TaNbCo6 in No. 225, +2% biaxial strain in the (110) plane / DFT-HSE06 / computed bandgap: 0.00 eV
InAl5AsSb5 in No. 156, at 1.5 GPa / DFT-r2SCAN / computed min. direct gap: 0.951 eV
Cd2Zn3S2Te3 in No. 160, at 1 GPa / N12 / V/N: 26.3 Å^3/atom
CaAuH3 in R3m / DFT-r2SCAN / average electron effective mass: 0.33 m_e
RbMgAgTe2 in No. 119, +1% uniaxial strain along [001] / DFT (LDA) / strain energy Es: 0.303 meV per atom / stress along the uniaxial loading direction (positive for tension): 0.357 GPa
CaRhPtO6 in No. 149 / DFT-PBEsol / net spin moment: 0.31 μB/atom
Si2Ge3C in Cm / DFT-r2SCAN / enthalpy of formation: 0.21 eV/atom
HfVSi2O7 in No. 5 / LDA+U / largest local magnetic moment (spin contribution): 2.724 Bohr magnetons
LaSc2NO2 in P-3m1 / DFT-HSE06 (remark: doubtful: it includes the strain energy of another functional's geometry) / enthalpy of formation: -2.71 eV/atom
PbGaAlSe4 in No. 125 / MACE-MPA-0 (machine-learned potential) / enthalpy of formation: -0.70 eV/atom
Cu2CdGeSTe3 in Cm / rSCAN (remark: doubtful: it includes the strain energy of another functional's geometry) / enthalpy of formation: -0.28 eV/atom
cubic ZrO2 in Fm-3m / DFT-HSE06 / computed min. direct gap: 5.362 eV; vs measured: ZrO2 (monoclinic, P21/c): smallest direct gap = 5.3 eV (electron energy loss spectroscopy)